Simulation summary

crystal, space group, theory, atomic volume [Å³ per atom], lab value
CsUTaO6, Pnma, DFT (r2SCAN), 18, -
CsOCN, Ima2, DFT (r2SCAN), 21, -
HgPtS2, P2_1/c, hybrid DFT (HSE06), 21, -
BrCrS, Pmmn, DFT (r2SCAN), 24, -
Li2CaPb, Fm-3m, r2SCAN+rVV10, 21, -
K9Se, P-3m1, DFT (r2SCAN), 69, -
CuLuSn, P6_3mc, DFT (PBEsol), 20, -
K2NbO6V, Imm2, DFT (r2SCAN), 13, -
BO4PbSm, Amm2, DFT (PBEsol), 14, -
Cd2LiSbTe, R3m, DFT (r2SCAN), 31, -
Ag3Al9Cu, I4mm, r2SCAN+rVV10, 16, -
GeNSr3, Pm-3m, DFT (r2SCAN), 27, -
Br5In4Rb, P4, r2SCAN+rVV10, 32, -
Ge3Tc2Zr3, Cmcm, DFT (r2SCAN), 18, -
BInTi3, Pm-3m, DFT (PBEsol), 16, -
rhombohedral BiI3, -, DFT (r2SCAN), 46, volume = 42.23 Å³/atom (diffraction)
Yb2ScTaO6, P21/c, DFT (r2SCAN), 12, -
In3O8ScSr2, Pmn2_1, DFT (r2SCAN), 13, -
2H-NbSe2, P6_3/mmc, r2SCAN+D4, 23, volume = 21.44 Å³/atom (diffraction)
C7Mo2Nb6, P4_332, DFT (r2SCAN), 12, -
Li3Tl2, I4/mmm, DFT (r2SCAN), 20, -
perovskite NNdO2Ti, -, DFT (r2SCAN), 12, -
AgCdI6Sc, P312, r2SCAN+rVV10, 35, -
IrMg3, P6_3cm, DFT (r2SCAN), 18, IrMg3 (P63/mmc): volume = 18.43 Å³/atom (diffraction)